Simulation summary

Task: estimate the DFT-PBEsol result for Zr₂AlC in No. 166.
Answer: volume per atom 16.9 Å³/atom

Q: What does DFT-PBEsol give for ZnSiSb₂ in No. 33?
A: The volume per atom is 27.0 Å³/atom.

Q: What does hybrid DFT (HSE06) give for Ca2Co3Au in R-3m (-2% biaxial strain in the (10-10) plane)?
A: The volume per atom is 18.0 Å³/atom.

Q: What does GFN1-xTB (tight binding) give for NaAg4Br5 in I4/mmm (-0.8% biaxial strain in the (001) plane)?
A: The volume per atom is 24.6 Å³/atom.

Q: What does rMS-RPBEl give for YAgSe₂ in No. 10?
A: The volume per atom is 26.8 Å³/atom.

Q: What does GFN1-xTB (tight binding) give for TiRu7 in Fm-3m?
A: The volume per atom is 14.2 Å³/atom.

Q: What does rMS-RPBEl give for Al₂BP₂As in No. 156 (under biaxial strain of -1% in the (101̄0) plane)?
A: The volume per atom is 18.4 Å³/atom.

Task: estimate the PET-OMAD-S (machine-learned potential) result for Pb2Se3S in Fmm2.
Answer: volume per atom 25.4 Å³/atom

Q: What does PET-OMAD-S (machine-learned potential) give for Ba₂SbCl in No. 166?
A: The volume per atom is 38.6 Å³/atom.

Q: What does DFT-PBEsol give for Fe2Al3Ga in C2 (-0.5% biaxial strain in the (001) plane)?
A: The volume per atom is 12.5 Å³/atom.

Q: What does r²SCAN+rVV10 give for ZrNiZnAl in No. 187?
A: The volume per atom is 15.3 Å³/atom.

Q: What does DFT (r2SCAN) give for KAu₂PSe₄ in No. 23 (4.5 GPa)?
A: The volume per atom is 24.2 Å³/atom.

Q: What does SevenNet-l3i5 (machine-learned potential) give for Zn₃CdS₄ in No. 38?
A: The volume per atom is 22.7 Å³/atom.

Task: estimate the HSEsol result for AuSn in I4/mmm.
Answer: volume per atom 22.4 Å³/atom
When AuSn (P63/mmc) is measured, the volume is 22.35 Å³/atom (diffraction).

Task: estimate the DFT-PBEsol result for Al2P in P-3m1.
Answer: volume per atom 16.6 Å³/atom

Task: estimate the PET-OMAD-S (machine-learned potential) result for Mg2Zn3S4Te in R3m.
Answer: volume per atom 22.2 Å³/atom

Q: What does optPBE-vdW give for Hf₂Ir in No. 139?
A: The volume per atom is 19.0 Å³/atom.

Q: What does PBEsol+D3(BJ) give for Li2InGaSe4 in I-4 (at 6 GPa)?
A: The volume per atom is 21.0 Å³/atom.

Task: estimate the DFT (LDA) result for lead diselenide (PbSe₂) in No. 205 (under biaxial strain of +1.2% in the (111) plane).
Answer: volume per atom 29.1 Å³/atom

Q: What does vdW-DF2 give for Sc₂Ni₂Pb in No. 71?
A: The volume per atom is 19.3 Å³/atom.

Task: estimate the BEEF-vdW result for Fe₆ZnGe in No. 123.
Answer: volume per atom 12.3 Å³/atom

Task: estimate the MACE-MPA-0 (machine-learned potential) result for zinc orthogermanate (Zn₂GeO₄) in No. 65.
Answer: volume per atom 11.0 Å³/atom
Experimentally, Zn2GeO4 (R-3) has a volume of 13.41 Å³/atom (diffraction).

Task: estimate the PET-OMat-S (machine-learned potential) result for In₂Sc₂AlN₅ in No. 160.
Answer: volume per atom 11.5 Å³/atom

Q: What does r²SCAN+SOC give for Lu₂InSe in No. 166?
A: The volume per atom is 24.5 Å³/atom.

Q: What does PET-OMat-S (machine-learned potential) give for LaPdCuZn in No. 160?
A: The volume per atom is 20.4 Å³/atom.

Task: estimate the DFT (LDA) result for NaLi₂AsBr₆ in No. 148.
Answer: volume per atom 24.6 Å³/atom

Q: What does TPSS give for Mg2STe in I-42d (at 3 GPa)?
A: The volume per atom is 26.4 Å³/atom.

Q: What does PET-OMAD-S (machine-learned potential) give for Rb₂SeCl₆ in No. 225?
A: The volume per atom is 27.5 Å³/atom.
Experiment gives it a volume of 27.59 Å³/atom (diffraction).

Task: estimate the r²SCAN+rVV10 result for CsAuTe in No. 63.
Answer: volume per atom 40.8 Å³/atom
In the lab, CsAuTe (Pmma) shows a volume of 39.55 Å³/atom (diffraction).

Task: estimate the DFT-PBEsol result for Cr₄C₅ in No. 87.
Answer: volume per atom 8.6 Å³/atom

Q: What does hybrid DFT (HSE06) give for ZrRhPdPt in No. 47?
A: The volume per atom is 15.6 Å³/atom.

Task: estimate the DFT (LDA) result for SrCu2Ga in C2/m.
Answer: volume per atom 19.5 Å³/atom
When SrCu2Ga (R-3m) is measured, the volume is 20.96 Å³/atom (diffraction).